Computed values

Within DFT (PBE), the (111) surface of antifluorite Mg2Ge in Fm-3m (11.1 Å film) is found to have an ionization energy of 3.3 eV.
the MgSiO3(001) surface in C2/m (16.5 Å thick) was studied in DFT (PBEsol), where its ionization energy equals 6.1 eV.
the ordered Ge0.75Si0.25(11-20) surface in R3m (6.0 Å film with H-terminated surfaces) was studied in DFT (PBE), where its ionization energy equals 4.5 eV.
the GeSi2N4(010) surface in P2_1/m (5.9 Å thick) was studied in HSE06 hybrid DFT, where its ionization energy equals 7.0 eV.
Within rev-vdW-DF2, a 2D sheet of WMoS2Se2 in Pm (2 monolayers) (remark: doubtful) is found to have an ionization energy of 6.0 eV.
Within rVV10, a 2D sheet of ThTe3 in P2_1/m (2 monolayers) is found to have an ionization energy of 5.6 eV.
Within DFT (PBEsol), the In2GaAs2Sb(010) surface in Imm2 (6.4 Å thick) is found to have an ionization energy of 4.5 eV.
Within SCAN, a 2D sheet of PtS2 in P-3m1 (4 monolayers) is found to have an ionization energy of 5.5 eV.
Within PBE+D3(BJ), the (100) surface of rutile GeO2 in P42/mnm (4.5 Å film) is found to have an ionization energy of 8.6 eV.
Within r2SCAN meta-GGA, the ordered InP0.8As0.2(100) surface in Imm2 (6.4 Å thick) is found to have an ionization energy of 5.4 eV.
A 2D sheet of BiSbSeTe2 in Pm (1 monolayer) was studied in HSE06@PBE (remark: doubtful), where its ionization energy equals 5.2 eV.
the ordered Ge0.5Si0.5O2(100) surface in P-42_1m (6.5 Å thick) was studied in DFT (PBE), where its ionization energy equals 8.4 eV.
Within PBE0@PBE, the 3C-SiC(110) surface in F-43m (4.6 Å film with H-terminated surfaces) is found to have an ionization energy of 6.3 eV.
Within r2SCAN meta-GGA, a (110)-oriented slab of SiS2 (thickness ≈ 10 Å, Te substituted for the outermost S) is found to have an ionization energy of 6.0 eV.
Within HSE06@PBE, the alpha-quartz SiO2(0001) surface in P3_221 (5.5 Å thick) is found to have an ionization energy of 9.7 eV. Experimentally, SiO2 (amorphous) has an ionisation energy of 9.4 eV.
Within DFT (PBEsol), the BeMgO2(11-20) surface in P3m1 (6.1 Å thick) is found to have an ionization energy of 5.7 eV.
the ordered Cd0.5Zn0.5Te(110) surface in I-42d (6.7 Å thick) was studied in HSE06@PBE, where its ionization energy equals 5.7 eV.
Within HSE06@PBE, the cubic SrF2(311) surface in Fm-3m (8.8 Å thick) is found to have an ionization energy of 8.3 eV. When SrF2 (Fm-3m) is measured, the ionisation energy is 10.96 eV (printed as work function, counted from valence band top).
A 2D sheet of ordered InSe0.5S0.5 in R3m (2 monolayers) was studied in HSE06@PBE (remark: doubtful), where its ionization energy equals 6.5 eV.
Within DFT-LDA, a sheet of WMoS4 in Pmmn (2 layers) is found to have an ionization energy of 5.6 eV.
the ordered Ga0.5Al0.5Sb(11-20) surface in R3m (8.8 Å thick) was studied in r2SCAN meta-GGA, where its ionization energy equals 4.9 eV.
The (100) surface of Li2MgZrO4 in I-4m2 (10.5 Å film) was studied in DFT (PBEsol), where its ionization energy equals 5.3 eV.
Within DFT (PBE), a 2D sheet of Sn2GeS5Se (remark: doubtful) is found to have an ionization energy of 6.6 eV.
Within rev-vdW-DF2, a 2D sheet of GeO in P4/nmm (1 monolayer) is found to have an ionization energy of 5.7 eV.
The (11-20) surface of InAl2N3 in P3m1 (4.9 Å film) was studied in DFT (PBE), where its ionization energy equals 5.0 eV.
the Cs2PdC2(11-20) surface in P-3m1 (11.5 Å thick) was studied in HSE06 hybrid DFT, where its ionization energy equals 2.8 eV.
the SnPbSTe(11-20) surface in R3m (6.6 Å thick) was studied in r2SCAN meta-GGA, where its ionization energy equals 4.5 eV.
the SrLaCuO4(100) surface in I4mm (3.8 Å thick) was studied in r2SCAN meta-GGA, where its ionization energy equals 4.4 eV.
A sheet of Mo2S3Se was studied in DFT-LDA, where its ionization energy equals 6.0 eV.
Within DFT (PBE), a (0001)-oriented slab of MgO (approximately 11 Å thick) is found to have an ionization energy of 5.5 eV.
A 2D sheet of Sb6Se2Te7 in C2/m (2 monolayers) was studied in r2SCAN+rVV10, where its ionization energy equals 5.0 eV.
Within revPBE, the (111) surface plane of cuprite (Cu2O) (9.8 Å thick) is found to have an ionization energy of 4.6 eV. Experimentally, it has an ionisation energy of 5.78 eV ((111) face, 90 K, 6 eV laser photoemission).